{"compound": "PtPd5Ag4", "space_group": "P4/mmm", "method": "EAM (force field)", "volume [Å³ per atom]": 15.5}
{"compound": "InCuAuHf", "space_group": "F-43m", "method": "DFT-PBEsol", "volume [Å³ per atom]": 17.4}
{"compound": "WV3", "space_group": "Cmcm", "method": "DFT-PBEsol", "volume [Å³ per atom]": 13.7}
{"compound": "Mg3Sn5O8", "space_group": "Cmm2", "method": "HSE06+D3", "volume [Å³ per atom]": 17.5}
{"compound": "Hf3Ta2Se10", "space_group": "C2/m", "method": "r²SCAN+D3(BJ)", "volume [Å³ per atom]": 23.8}
{"compound": "TaVGe", "space_group": "P-62m", "method": "mBEEF", "volume [Å³ per atom]": 15.1}
{"compound": "SnCa3Se4", "space_group": "P4/mmm", "method": "DFT-r2SCAN", "volume [Å³ per atom]": 26.5}
{"compound": "NiBaO2", "space_group": "Cmcm", "method": "rigid-ion Morse (force field)", "remark": "doubtful: it relaxed to a cell whose proportions differ from the given one's by over 8%", "volume [Å³ per atom]": 17.2, "measured": "volume = 15.66 Å³/atom (diffraction)"}
{"compound": "AlAuTi", "space_group": "F-43m", "method": "EAM (force field)", "volume [Å³ per atom]": 20.7}
{"compound": "PbCa", "space_group": "P4/mmm", "method": "DFT-r2SCAN", "volume [Å³ per atom]": 29.6}
{"compound": "Sr3SiS", "space_group": "Imma", "method": "MACE-MPA-0 (machine-learned potential)", "volume [Å³ per atom]": 34.4}
{"compound": "GaZnTiZr", "space_group": "F222", "method": "DFT-r2SCAN", "volume [Å³ per atom]": 16.9}
{"compound": "Zn3AuSr", "space_group": "I4mm", "method": "PET-OMat-S (machine-learned potential)", "volume [Å³ per atom]": 21.5}
{"compound": "AlMnB", "space_group": "P2/m", "method": "PET-OMat-S (machine-learned potential)", "volume [Å³ per atom]": 11.0}
{"compound": "gittinsite (ZrCaSi2O7)", "method": "MACE-MPA-0 (machine-learned potential)", "volume [Å³ per atom]": 12.9, "measured": "volume = 12.38 Å³/atom (diffraction)"}
{"compound": "PtLaMg", "space_group": "P4/nmm", "method": "MACE-MPA-0 (machine-learned potential)", "volume [Å³ per atom]": 23.6}
{"compound": "Ca3STe2", "space_group": "P63/mmc", "method": "DFT-HSE06", "volume [Å³ per atom]": 29.4}
{"compound": "CuAg", "space_group": "P4/nmm", "method": "EAM (force field)", "volume [Å³ per atom]": 14.4}
{"compound": "Bi4CaSrBa2Li4", "space_group": "C2/m", "method": "LC-ωPBE", "volume [Å³ per atom]": 29.5}
{"compound": "Ga4NPAs2", "space_group": "I-42m", "method": "r²SCAN0", "volume [Å³ per atom]": 18.4}
{"compound": "Co5Se8", "space_group": "F-43m", "method": "DFT-PBEsol", "volume [Å³ per atom]": 17.3}
{"compound": "PbBiHgHf6", "space_group": "P-6", "method": "r²SCAN+rVV10", "volume [Å³ per atom]": 22.2}
{"compound": "Ti4SiCN", "space_group": "Cmc21", "method": "HSEsol", "volume [Å³ per atom]": 11.9}
{"compound": "HoAgTe2", "space_group": "P-421m", "method": "DFT-PBEsol", "volume [Å³ per atom]": 28.3}
{"compound": "CdHgZn2Te3Se", "space_group": "Pm", "method": "DFT-PBEsol", "volume [Å³ per atom]": 29.6}
{"compound": "Al4InRh5", "space_group": "P4/mmm", "method": "DFT-r2SCAN", "volume [Å³ per atom]": 13.9}
{"compound": "Ni5CoFe2", "space_group": "Cmmm", "method": "DFT-r2SCAN", "volume [Å³ per atom]": 10.9}
{"compound": "Sn4AuNi", "space_group": "P4/mmm", "method": "MACE-MPA-0 (machine-learned potential)", "volume [Å³ per atom]": 23.7}
{"compound": "Al8Ni4Co2RuIr", "space_group": "Fmm2", "method": "DFT-PBEsol", "volume [Å³ per atom]": 12.1}
{"compound": "ZnSr2O2I2", "space_group": "I4/mmm", "method": "MACE-MPA-0+D3(BJ) (machine-learned potential)", "volume [Å³ per atom]": 22.9}
{"compound": "CsRbAs3", "space_group": "Fmmm", "method": "DFT-r2SCAN", "volume [Å³ per atom]": 38.4}
{"compound": "ZrScMg", "space_group": "I4mm", "method": "DFT-PBEsol", "volume [Å³ per atom]": 22.6}